First-principles data

[DFT-PBE] Al9NbTi2 [C2/m, No. 12], Ga dopant on an Al site (Ga_Al) (site 1 of 4), substitution level 1/18 (remark: doubtful: it relaxed to a cell whose proportions differ from the given one's by over 8%): D(E) averaged from about 0.4 eV below to about 0.4 eV above E_F = 0.362 states/eV per atom
[DFT-PBE] ordered Hg0.25Zn0.75S [Cm, No. 8]: ΔE_f = -0.61 eV atom⁻¹
[PET-OMAD-S (machine-learned potential)] ordered GaTe0.5Se0.5 [Cm, No. 8], atomically thin sheet, number of layers: 1 (remark: doubtful: it includes the strain energy of another functional's geometry): ΔE_f = -0.41 eV atom⁻¹
[LDA (VWN)] WSTe [R3m, No. 160]: calculated minimum direct band gap = 1.637 eV
[DFT-PBE] Nb2Ta4CN5 [Pm, No. 6]: ΔE_f = -1.06 eV atom⁻¹
[r²SCAN+D4] ordered In0.5Ga0.5P [P3m1, No. 156], neutral vacancy on the In sublattice (V_In), 36-atom supercell, referenced to the pure elements (remark: doubtful): formation energy E_f = 4.16 eV
[DFT-HSE06] TiZrHfGeO8 [P2, No. 3]: calculated bandgap = 4.74 eV
[DFT-PBEsol] C54 titanium disilicide [Fddd, No. 70]: cell length a = 4.757 Å, lattice parameter b = 8.169 Å, c lattice constant = 8.510 Å [experiment: a = 4.8, b = 8.27, c = 8.55 Å (quoted from Rosenkranz and Frommeyer, on the paper's own axes)]
[DFT-r2SCAN] Ru2Al3, (001) film, about 7 Å thick (remark: doubtful): D(E) averaged from about 0.2 eV below to about 0.2 eV above E_F = 0.189 states/eV per atom
[DFT-PBE] Y2O3 (yttrium(III) oxide) [R-3c, No. 167]: average volume per atom = 14.8 Å³ per atom [experiment: Y2O3 (Ia-3): volume 14.87 Å³/atom (diffraction)]
[DFT (LDA)] trigonal iron thiogallate, atomically thin sheet, number of layers: 1: vacuum work function = 4.35 eV
[DFT-PBE] H-LaBO3 [P21/m], (010) surface, 7.7 Å film: ionization potential (IP) = 6.22 eV
[DFT-PBE] ordered Mg0.6Zn0.4O [R-3m, No. 166], Cu dopant on a Mg site (Cu_Mg) (site 2 of 2), substitution level 1/12: substitution energy E_sub = 4.89 eV
[DFT-PBEsol] ordered MgS0.8Te0.2 [I-4m2, No. 119], (100) slab, film thickness 6.2 Å: EA = 3.20 eV
[SevenNet-0 (machine-learned potential)] In3AlN4 [Pm]: average volume per atom = 14.6 Å³ per atom
[DFT-PBEsol] Y3SiF5 [P-62m, No. 189], neutral vacancy on the F sublattice (V_F) (2-fold site), 27-atom supercell (remark: doubtful): total spin moment per cell = 0.334 Bohr magnetons, max. atomic spin moment m_s = 0.064 Bohr magnetons
[DFT-PBE] BP (boron phosphide) [P-6m2, No. 187], neutral B antisite on the P site (B_P) (site 2 of 2), 36-atom simulation cell, P-rich chemical potentials (remark: doubtful: it includes the strain energy of another functional's geometry): formation energy E_f = 2.34 eV
[DFT-PBE] ZrCaSb2 [R-3m, No. 166]: D(E) averaged from about 0.2 eV below to about 0.2 eV above E_F = 0.248 states/eV per atom, mean carrier speed at the Fermi energy = 5.829 10⁵ m/s
[MACE-MPA-0 (machine-learned potential)] CdZnSe2 [P3m1], (11-20) surface, 6.3 Å film: surface energy = 0.25 J m⁻²
[DFT-PBEsol] Be (beryllium) [P6_3/mmc, No. 194], (11-20) slab, film thickness 10.2 Å: D(E) averaged from about 0.2 eV below to about 0.2 eV above E_F = 0.082 states/eV per atom
[DFT-PBEsol] B31 nickel monosilicide, (100) slab, film thickness 5.1 Å: surface energy = 2.38 J m⁻²
[WC] Mg2GeSiO6 [R3, No. 146], neutral Ge antisite on the Mg site (Ge_Mg) (site 1 of 2), 40-atom supercell, referenced to the pure elements (remark: doubtful: it includes the strain energy of another functional's geometry): formation energy E_f = 5.03 eV
[vdW-DF-cx] Fe2CdSrBa2O6 [C2/m, No. 12]: ΔE_f = -2.11 eV atom⁻¹
[PET-OMat-S (machine-learned potential)] PbBaCs8Br12 [R-3, No. 148]: ΔE_f = -1.88 eV atom⁻¹